Calculated properties

crystal & symmetry & system & observed & functional & remark & result \\
\hline
triclinic ordered AlAs$_{0.5}$Sb$_{0.5}$ & P1 & neutral antimony antisite on the aluminum site (site 2 of 6), 24-atom host supercell, chemical potentials taken from the elemental phases & - & SCAN & doubtful: it includes the strain energy of another functional's geometry & formation energy 2.01 eV \\
TiMoSi4 & F222 & (110) surface, 6.1 Å film & - & DFT (LDA) & - & work function 4.52 eV \\
In2Ga2Se3Te & R3m & neutral Te-on-Se antisite (site 3 of 3), 32-atom cell, from the pure elements & - & r²SCAN+D3(BJ) & - & formation energy 0.38 eV \\
wurtzite zinc oxide (10$\bar{1}$0) & P6$_3$mc & 11.4 Å thick film & electron affinity 4.6 eV (single crystal, (10-10) face, sputtered and annealed, extrapolated to time zero after annealing, ARUPS) & hybrid DFT (HSE06) & - & electron affinity 4.50 eV \\
tetragonal HfPdBi & I4mm & - & - & DFT (PBE) & - & density of states within about 0.4 eV of the Fermi level 0.534 states/eV per atom \\
trigonal TiSiC$_2$ & P3m1 & neutral titanium-site vacancy (site 3 of 4), 48-site supercell & - & DFT (PBE) & - & mean outward shift of the defect site's first shell of neighbours 0.096 Å; largest shift of a host atom 0.256 Å \\
CaLaCu4Ge4 & C2/m & - & - & DFT (PBE) & - & shortest distance between two atoms 2.455 Å \\
cubic ordered Cd$_{0.25}$Hg$_{0.75}$Se & P$\bar{4}$3m & - & - & PET-OMAD-S+D3(BJ) (machine-learned potential) & - & formation energy -0.21 eV/atom \\
rhombohedral ordered In$_{0.5}$Ga$_{0.5}$S$_{0.5}$Se$_{0.5}$ & R3m & sheet, 2L & - & rev-vdW-DF2 & - & calculated band gap 1.06 eV \\
TaMoGe₂Si₂ & - & (100)-oriented slab, about 8 Å thick, orientation given in the ordered crystal's axes, with carbon in place of the outermost germanium & - & DFT (PBE) & - & density of states within about 0.2 eV of the Fermi level 0.510 states/eV per atom \\
orthorhombic ordered Ga$_{0.75}$In$_{0.25}$N & Pmc2$_1$ & - & - & DFT (PBE) & - & volume 12.7 Å³/atom \\
B11 TiCu (100) & - & 7.8 Å thick film & - & RPBE & - & work function 3.39 eV \\
trigonal ordered W$_{0.5}$Mo$_{0.5}$SeTe & P3m1 & neutral molybdenum self-interstitial, 24-atom host supercell, chemical potentials taken from the elemental phases & - & DFT (LDA) & doubtful: it includes the strain energy of another functional's geometry & formation energy 4.29 eV \\
orthorhombic Pd$_4$Ni$_2$Ge$_3$ & Amm2 & - & - & TPSS & - & density of states within about 0.4 eV of the Fermi level 0.305 states/eV per atom \\
KSn₂AsBr₂(112̄0) surface & P6̄m2 & 8.3 Å thick & - & hybrid DFT (HSE06) & - & calculated band gap 1.05 eV \\
monoclinic PtNiGeSi (010) & P2$_1$/m & 7.1 Å thick film & - & DFT (r2SCAN) & - & work function 4.81 eV \\
cubic ordered Ba$_{0.5}$Sr$_{0.5}$Zr$_{0.5}$Ti$_{0.5}$O$_3$ & F$\bar{4}$3m & - & - & DFT (PBEsol) & - & density 5.773 g/cm³; mean distance to the nearest neighbour 2.155 Å; lattice constant a 8.089 Å; mean distance from Ti to its 6 nearest neighbours 1.964 Å; mean distance from Zr to its 6 nearest neighbours 2.081 Å \\
MgMnMo2N4 & P-3m1 & (11-20) surface, 5.7 Å film & - & SevenNet-l3i5 (machine-learned potential) & - & surface energy 1.87 J/m2 \\
rutile-type iridium oxide & - & indium on the iridium site, 1-in-8 replacement & - & vdW-DF-C09 & - & density of states within about 0.4 eV of the Fermi level 0.468 states/eV per atom \\
tetragonal titanium diantimonide & I4/mcm & - & a = 6.649, c = 5.798 Å (tetragonal CuAl2-type, 298 K, single crystal X-ray diffraction) & DFT (r2SCAN) & - & lattice constant a 6.700 Å; lattice constant c 5.802 Å \\
YCI & C2/m & sheet, 2 layers & - & DFT (LDA) & - & work function 4.65 eV \\
tetragonal NiCuAl$_2$ & P4/mmm & - & - & DFT (PBE) & - & elastic constant C33 170.4 GPa; elastic constant C44 106.5 GPa \\
PdTa$_2$S$_3$Se$_3$ & - & sheet & - & DFT (r2SCAN) & doubtful: it includes the strain energy of another functional's geometry & formation energy -0.87 eV/atom \\
bcc tantalum & - & substitutional niobium atom, 1-in-32 replacement & - & DFT (PBE) & - & density of states within about 0.4 eV of the Fermi level 1.247 states/eV per atom \\
Bi2S3 & - & sheet & - & DFT (PBE) & - & lattice constant a 4.050 Å; lattice constant b 7.019 Å; mean distance to the nearest neighbour 2.796 Å; height between the outermost atoms 6.637 Å; mean distance from S to its 3 nearest neighbours 2.831 Å \\
SnGeSi4O12 & C2 & - & - & MS2 & doubtful: it includes the strain energy of another functional's geometry & formation energy -2.45 eV/atom \\
orthorhombic SZO & Imma & - & SrZrO3 (Pnma): volume 13.79 Å³/atom (diffraction) & MACE-MPA-0 (machine-learned potential) & - & volume 14.4 Å³/atom \\
rhombohedral ordered Ga$_{0.5}$Al$_{0.5}$N (11$\bar{2}$0) & R3m & 9.4 Å thick film & - & optB86b-vdW & doubtful: it includes the strain energy of another functional's geometry & surface energy 2.35 J/m2 \\
tetragonal TiCoCuAl (110) & P4mm & 7.9 Å thick film & - & DFT (PBEsol) & - & work function 4.30 eV \\
orthorhombic germanium diselenide & Fdd2 & - & GeSe2 (phase not stated): formation enthalpy -93.2 kJ/mol, or -0.32198 eV/atom (298.15 K) & DFT (PBE) & - & formation energy -0.27 eV/atom \\
monoclinic Ti$_3$NiSi$_4$ & Pm & germanium on the silicon site (10-fold site), 12.5% Ge-doped & - & DFT (PBEsol) & - & density of states within about 0.4 eV of the Fermi level 0.521 states/eV per atom \\
rhombohedral SnHgSeTe & R3m & - & - & PET-MAD-S 1.6 (machine-learned potential) & doubtful: it includes the strain energy of another functional's geometry & formation energy -0.16 eV/atom \\